When RbMgH2F (P4/mmm, no. 123) (+2.25% [110] uniaxial strain) is calculated with SOGGA11, the softest optical mode frequency at q = 0 (negative if unstable) is 107.0 1/cm, the mean clamped-ion dielectric constant is 2.916 and the isotropically averaged refractive index n(λ → ∞) is 1.708.
We ran DFT-LDA on Sn5S4Se (I4/mmm, no. 139) (remark: doubtful: it includes the strain energy of another functional's geometry) and found that its E_f is -0.51 eV per atom.
In the lab, unstrained ZnGeP2 (chalcopyrite, I-42d) shows a density of 4.152 g/cm³ (X-ray). We ran DFT (r2SCAN) on ZnGeP2 (P-4m2, no. 115) ((001) in-plane biaxial strain of +3%) and found that its lattice constant a is 3.920 Å, its c-axis lattice parameter is 5.336 Å, its density is 4.050 g/cm3, its mean nearest-neighbor separation is 2.363 Å, its minimum distance from P to its nearest neighbors is 2.355 Å and its largest P–ligand distance in the first coordination shell is 2.387 Å.
When L12 TaRh3 (Pm-3m, no. 221) (+1.2% [001] uniaxial strain) is calculated with HISS+SOC (remark: without LO-TO splitting), the highest-frequency Γ mode without LO–TO splitting is 255 1/cm.
When Zn5HgO6 (C2/m) is calculated with DFT (PBEsol), the softest optical mode frequency at q = 0 (negative if unstable) is 15.96 1/cm.
When ScZn2 (Fd-3m, no. 227) is calculated with HSEsol, the calculated energy band gap is 0.00 eV.
We ran WC on V5RuSi2 (P-4m2, no. 115) (using the V5RuGe2 cell parameters) and found that its electronic density of states near the Fermi level (within about 0.2 eV) is 0.545 states/eV per atom.
We ran PET-OMAD-S (machine-learned potential) on InGaAlN3 (P3m1, no. 156) (+2% [0001] uniaxial strain) and found that its average volume per atom is 12.5 Å3/atom.
We ran DFT (r2SCAN) on VNbP2 (P-3m1) and found that its basal-plane resistivity scaling figure of merit (ρ0λ) is 16.04 10⁻¹⁶ Ω m² and its product of resistivity and electron mean free path along the c direction is 15.14 10⁻¹⁶ Ω m².
When Cd3Hg2S4Te (Imm2, no. 44) ((100) in-plane biaxial strain of +1.5%) is calculated with DFT (r2SCAN), the lattice constant a is 4.353 Å, the b is 4.230 Å, the c-axis lattice parameter is 30.21 Å, the density is 5.935 g/cm3, the mean nearest-neighbor separation is 2.598 Å and the minimum distance from Hg to its nearest neighbors is 2.585 Å.
We ran hybrid DFT (HSE06) on Ta2WMo (Fm-3m, no. 225) and found that its E_f is -0.14 eV per atom.
We ran DFT-LDA on Ga2TeS (P63mc, no. 186) (remark: without LO-TO splitting) and found that its highest-frequency Γ mode without LO–TO splitting is 319 1/cm.
When LaSrSb2As2 (Amm2, no. 38) is calculated with DFT (PBEsol), the bulk modulus is 53 GPa.
We ran DFT (r2SCAN) on MoTi5C4Si2 (P3m1, no. 156) and found that its density is 5.101 g/cm3, its mean nearest-neighbor separation is 2.201 Å, its lattice constant a is 3.070 Å, its c-axis lattice parameter is 17.53 Å and its ⟨dNN⟩ (Mo site, 3-fold coordination) is 2.117 Å.
When Cu2SnSb (P-6m2, no. 187) is calculated with hybrid DFT (HSE06), the electronic density of states near the Fermi level (within about 0.4 eV) is 0.321 states/eV per atom and the maximum zone-centre phonon frequency ω_max of the modelled cell is 214.1 1/cm.
We ran DFT (PBEsol) on Lu5ScBi3Te3 (Cm, no. 8) and found that its average volume per atom is 27.3 Å3/atom.
When BaSi2 (P6/mmm) is measured, the volume is 26.87 Å³/atom (diffraction). We ran DFT (PBEsol) on BaSi2 (P6/mmm, no. 191) and found that its average volume per atom is 24.2 Å3/atom.
When MnFe2CuN (P4/mmm, no. 123) is calculated with DFT (PBEsol), the E_f is -0.13 eV per atom.
We ran DFT (PBEsol) on SrCa2Si (P4/mmm, no. 123) (using the SrCa2Ga cell parameters) and found that its electronic density of states near the Fermi level (within about 0.2 eV) is 0.888 states/eV per atom, its average vF is 3.534 10⁵ m/s, its Drude plasma energy ħω_p averaged over directions is 3.659 eV, its intraband plasma energy for polarisation parallel to the basal plane is 3.705 eV, its Drude plasma energy ħω_p along the c axis is 3.563 eV and its mean ρ0 × λ over crystal directions is 18.03 10⁻¹⁶ Ω m².
When Fr2CuCl5 (P4/mmm, no. 123) is calculated with DFT (r2SCAN), the softest optical mode frequency at q = 0 (negative if unstable) is 38.86 1/cm.
When InSe (C2/m) is calculated with r2SCAN+D3(BJ), the average volume per atom is 29.4 Å3/atom.
We ran DFT (PBEsol) on InAlP2 (I-42d, no. 122) and found that its average volume per atom is 22.7 Å3/atom.
When TiMoS2Te2 (P3m1, no. 156) (under +1.5% shear between [11-20] and [0001]) is calculated with HSE06+D3(BJ), the elastic strain energy is 0.285 meV per atom and the shear component of the stress tensor is 0.289 GPa.
When Ni2PdS4 (Cmmm, no. 65) is calculated with MS1, the electronic density of states near the Fermi level (within about 0.2 eV) is 0.481 states/eV per atom.
We ran hybrid DFT (HSE06) on AuCuAl2Se4 (I-4, no. 82) and found that its average volume per atom is 23.1 Å3/atom.
When unstrained WS2 (2H, P63/mmc) is measured, the band gap is 1.35 eV (single crystal, 300 K, indirect, optical absorption). We ran HSE06+D3(BJ) on 2H-WS2 (P63/mmc, no. 194) (-1% [1-100] uniaxial strain) and found that its calculated energy band gap is 1.57 eV.
When HgZn3Se2Te2 (P3m1, no. 156) (+3% uniaxial deformation along [11-20], cell otherwise fixed) is calculated with Stillinger-Weber (force field), the softest optical mode frequency at q = 0 (negative if unstable) is 35.74 1/cm.
When ZnMoPt6 (P4/mmm, no. 123) is calculated with DFT (PBEsol), the intrinsic resistivity at 300 K is 27.1 μΩ·cm.
When Ti3Sn (Cmcm) is calculated with BEEF-vdW, the E_f is -0.28 eV per atom.
When HfVTi2N4 (Pmm2, no. 25) is calculated with r2SCAN+D3(BJ)+SOC, the electronic density of states near the Fermi level (within about 0.2 eV) is 0.531 states/eV per atom.
When YGe3 (Pm-3m) is calculated with WC, the electronic density of states near the Fermi level (within about 0.2 eV) is 0.510 states/eV per atom.
We ran PET-OMAD-S (machine-learned potential) on CaZr2Ir2 (I4/mmm) (+1.5% biaxial strain in the (001) plane) and found that its softest optical mode frequency at q = 0 (negative if unstable) is 100.8 1/cm.